Calculated properties

As measured, Ti3Ir (Pm-3n) has a volume of 15.71 Å³/atom (diffraction). Ti3Ir (P4/mmm) was studied in DFT-LDA, where its cell volume per atom equals 15 Å3/atom.